DFT results

RhNi2Cu2Al5 [P4mm], -0.5% biaxial strain in the (001) plane; r2SCAN+SOC; density of states within about 0.2 eV of the Fermi energy 0.325 states/eV per atom; strain energy per atom 0.284 meV/atom; mean in-plane stress (negative in compression) -0.936 GPa
RuPt2Ni2Ga5 [P4mm], at 6 GPa; r2SCAN+rVV10; density of states within about 0.2 eV of the Fermi energy 0.364 states/eV per atom
Co2FeSi [Fm-3m], +5.4% shear strain between [001] and [110]; r²SCAN; density of states within about 0.2 eV of the Fermi energy 0.151 states/eV per atom; mean Fermi speed 10.09 10⁵ m/s; spin polarization near the Fermi level 78.23 %; largest atomic spin magnetic moment 3.174 Bohr magnetons [measured: unstrained Co2FeSi (L2_1 full Heusler, Fm-3m): ordered moment = 2.6 μB (for Fe, 300 K, XMCD at L2)]
Rh6SbTa [P4/mmm], -3.6% uniaxial strain along [110]; WC; density of states within about 0.2 eV of the Fermi energy 0.633 states/eV per atom
NbPtS6Sn [R3]; r2SCAN+rVV10; density of states within about 0.2 eV of the Fermi energy 0.414 states/eV per atom
CoHf2N2 [I4/mmm]; PBEsol+SOC; density of states within about 0.2 eV of the Fermi energy 0.366 states/eV per atom; maximum on-site orbital magnetic moment (absolute value) 0.021 Bohr magnetons
Nb3TeSe [Cmcm]; rev-vdW-DF2 (remark: doubtful); density of states within about 0.2 eV of the Fermi energy 0.518 states/eV per atom
CuAuAgIn [Pmm2]; r²SCAN; density of states within about 0.2 eV of the Fermi energy 0.303 states/eV per atom
GeHfNiSi [P4/nmm]; r²SCAN; density of states within about 0.2 eV of the Fermi energy 0.505 states/eV per atom
AgIr2Rh3 [P3m1], -0.75% uniaxial strain along [0001]; r²SCAN; density of states within about 0.2 eV of the Fermi energy 1.213 states/eV per atom; strain energy per atom 0.745 meV/atom; uniaxial stress σ (positive in tension) -2.261 GPa
FeHf4Ir3 [I4/mmm]; HSE; density of states within about 0.2 eV of the Fermi energy 0.354 states/eV per atom; spin polarization near the Fermi level 5.39 %; largest atomic spin magnetic moment 2.453 Bohr magnetons
SnTaTi2 [P42/mmc], +2% biaxial strain in the (001) plane; HLE17; density of states within about 0.2 eV of the Fermi energy 1.828 states/eV per atom